First-principles data

At the r2SCAN level, B$_6$Nb$_5$ in #65 (ε$_{biax}$ = +0.5% in the (001) plane) shows a longest distance from Nb to its first shell of neighbours of 2.593 Å and a strain normal to the (001) plane of -0.322 %. According to SCAN+rVV10, trigonal ReW3S7Te in P3m1, No. 156 has a volume of 19 Å³ per atom. According to LDA, In$_2$Te in #63 (at 1 GPa) has a density of states within about 0.2 eV of the Fermi level of 0.426 states/eV per atom. According to r2SCAN, ordered Si$_{0.5}$Ge$_{0.5}$ in #186 has an elastic Debye temperature of 476.2 K. At the PBEsol0 level, Fr$_4$Mg$_2$OSe$_3$ in #8 shows a calculated smallest direct gap of 3.191 eV. According to r2SCAN, KAg2PSe4 in I222 (on the lattice of KAu2PSe4) has a mean distance to the nearest neighbour of 2.453 Å and a mean distance from the Ag site to its 2 nearest neighbours of 2.485 Å. According to PBEsol, AlAu$_7$ in #225 has a volume of 17 Å³ per atom. At the r2SCAN level, In$_2$PdRh in #123 (initially P4/mmm, polymorph 2) shows a formation energy of -0.5 eV per atom. At the PBEsol level, GaNNb$_3$ in #63 (ε$_{biax}$ = -1.6% in the (001) plane) shows a density of states within about 0.2 eV of the Fermi level of 0.508 states/eV per atom, an energy relative to the unstrained cell of 9.235 meV/atom and a mean in-plane stress, positive in tension of -6.684 GPa. Experimentally, unstrained Fe0.25Pt0.75 (alloy, Fm-3m) has a saturation moment per atom of 0.94 μB (4.2 K, magnetization). According to PBEsol, FePt3 in I4/mmm (+0.75% biaxial strain in the (001) plane) has a net magnetic moment of 0.9 μB per atom. At the MACE-MPA-0 (machine-learned potential) level, pyrochlore Sc2Si2O7 in Fd-3m shows a formation energy of -3.2 eV per atom. At the PBEsol level, Li$_2$Sb$_4$Sr$_3$Zn$_2$ in #164 shows an elastic constant C44 of 8.13 GPa, a Poisson's ratio (Hill average) of 0.317, a longitudinal speed of sound in a polycrystal of 3.534 km/s, a transverse speed of sound in a polycrystal of 1.831 km/s and an elastic Debye temperature of 203.8 K. At the PET-OMAD-S (machine-learned potential) level, NbW5 in C2/m shows a shear modulus (Hill average) of 105.5 GPa, a Young's modulus (Hill average) of 279.8 GPa, a Poisson's ratio (Hill average) of 0.326, a longitudinal speed of sound in a polycrystal of 4.827 km/s, a transverse speed of sound in a polycrystal of 2.454 km/s and an elastic Debye temperature of 325.0 K. At the r2SCAN+D3(BJ) level, C$_2$H$_6$O$_6$ in #14 (at 6 GPa) shows a lowest optical phonon at the zone centre (negative if imaginary) of 58.47 cm⁻¹. According to HSE06+D3, Al$_2$Cd$_2$Se$_3$Te$_2$ in #164 (ε$_{biax}$ = +1.5% in the (0001) plane) has a calculated band gap of 1.9 eV. At the r2SCAN level, Ag$_4$Ge$_2$S$_4$SeTe in #8 shows a lattice constant a of 7.177 Å, a lattice constant b of 11.96 Å, a lattice constant c of 6.804 Å, a density of 5.183 g/cm³, a mean distance to the nearest neighbour of 2.361 Å and a β of the conventional cell of 91.47 °.